SrSbI (space group P4/nmm, tetragonal) | optB86b-vdW | ρ 5.59 g/cm^3 | Fermi-level density of states 0.183 per eV per atom
Y6NiCu5Si6 (space group P-62m, hexagonal), wavelength: 633, thickness: 10 | PBEsol, from the optical spectrum | intraband plasma frequency 2.71 eV
Li2BeSe2 (space group P2/m, monoclinic) | r²SCAN+rVV10 | magnetic moment per atom 0.00 μB per atom
SbPO4 (space group P21/m, monoclinic) | r²SCAN+rVV10 | ρ 4.46 g/cm^3 | energy relative to the most stable decomposition products -73 meV atom⁻¹ | cohesive energy 5.02 eV atom⁻¹ [measured: density 4.45 g/cm³ (X-ray density)]
RaAu (space group Cmcm) | PBEsol | magnetic moment per atom 0.00 μB per atom
Rh2MoO6 (space group P42/mnm, tetragonal) | r2SCAN | magnetic moment per atom 0.00 μB per atom
Li2Be3Si (space group P63/mmc) | phonons alone in r²SCAN, at 300 K | electron MFP at 300 K from r²SCAN 34.2 nm
SrMnAsF (space group P4/nmm, tetragonal) | r2SCAN | E_f -2.23 eV atom⁻¹
Zr3GeO8 (space group I-42m, tetragonal) | PBEsol | ρ 6.04 g/cm^3
LuRu3Si2 (space group P6/mmm, hexagonal) | r2SCAN (remark: the magnetic order is undecided) | maximum local magnetic moment 0.33 μ_B | saturation magnetisation μ_0M_s 0.12 T | spin polarization ratio at the Fermi energy (absolute value) 20 % | magnetic energy difference ΔE = E_other − E_FM (lowest-energy other order) 3 meV per magnetic atom
NaCaIBr2 (space group C2/m, monoclinic) | r²SCAN+rVV10, averaged at 300 K | average hole effective mass 15.91 mₑ
K2MgH4 (space group I4/mmm, tetragonal), gap: HSE06, wavelength: 589, thickness: 500 | an independent-particle absorption spectrum (r²SCAN+rVV10, shifted to HSE06's gap) | computed offset of the absorption edge above E_g 0.41 eV | polarization-dependent absorption edge shift 0.20 eV | optical absorption coefficient α at 589 nm 0.00 per μm | theoretical maximum solar cell efficiency for a film 500 nm thick 0.0 % | 589 nm refractive index 1.74 | Δn(589 nm) 0.000
SrAu (space group Pm-3m) | r2SCAN | E_f -0.77 eV atom⁻¹
BaNb3O6 (space group P-62m, hexagonal) | r²SCAN+rVV10 | energy width ΔE of the transparent range above the lowest plasmon resonance 1.56 eV | width of the hyperbolic energy window 0.42 eV | C*_ab 9 | perceptual lightness L* 55 | colour coordinate a* -2 | b* (yellowness/blueness) -8
antiperovskite Ca3PbN | PBEsol | intrinsic resistivity at 300 K 58.5 μΩ-cm [measured: resistivity 500 μΩ cm (polycrystal, 295 K, four-probe)]
Na2AgSn (space group C2/m, monoclinic) | a learned potential, which relaxed it where DFT didn't | equilibrium volume predicted by a machine-learned interatomic potential 26.01 Å³/atom | MLIP formation energy of the MLIP-relaxed structure -0.004 eV atom⁻¹ | MLIP E_hull (MLIP-relaxed structure) 159 meV atom⁻¹
LiGeSb (space group F-43m) | LDA | magnetic moment per atom 0.00 μB per atom
Cs2Cd6As5 (space group Imm2, orthorhombic) | r2SCAN | magnetic moment per atom 0.00 μB per atom
theta-TaN (space group P-6m2) | HSE06, intrinsic part, bands filled at 300 K | HSE06 SHC -160 ħ/e S/cm | HSE06 spin Hall conductivity with spin polarization parallel to the spin current 252 ħ/e S/cm
YAlAc2O6 (space group Fm-3m, cubic) | HSE06 | computed direct band gap 4.89 eV
PbBI5 (space group I-4, tetragonal) | r²SCAN+rVV10 | computed electronic band gap 2.22 eV
Zn2Sn2SbP3 (space group Pmm2, orthorhombic), pair: P Sb | a learned potential, in random cells that it relaxed and DFT didn't | chemical ordering energy from an ML potential on its own optimized structures, without DFT reoptimization -1 meV atom⁻¹
NaBa4TlN2 (space group Amm2) | r²SCAN+rVV10 | ρ 5.37 g/cm^3 | cohesive energy 3.26 eV atom⁻¹ | Fermi-level density of states 0.42 per eV per atom
ZrBH (space group R-3m, rhombohedral) | linear response in PBEsol | electron-phonon coupling strength 0.14
Cu2In3 (space group P-3m1, trigonal) | r2SCAN | E_f 0.01 eV atom⁻¹
LiPdCu4 (space group P4/mmm) | r2SCAN | intrinsic resistivity at 300 K 4.4 μΩ-cm
ScCoB2 (space group Pnma, orthorhombic) | r2SCAN | magnetic moment per atom 0.00 μB per atom
Ba2Y3Si2O8F5 (space group Pba2) | G0W0 with spin-orbit coupling | computed electronic band gap 7.88 eV
LiSb (space group P4/mmm, tetragonal) | r²SCAN+rVV10 | E_f -0.45 eV atom⁻¹
Al2O3 (space group Cmc21) | r2SCAN | computed electronic band gap 5.57 eV [measured: Al2O3 (phase not stated): band gap 8.8 eV]
TiMo2C2 (space group P-3m1) | PBEsol | ρ 7.82 g/cm^3 | Fermi-level density of states 0.37 per eV per atom
Ba3SeS2 (space group P-3m1) | HSE06 | volume per atom 34.1 Å³/atom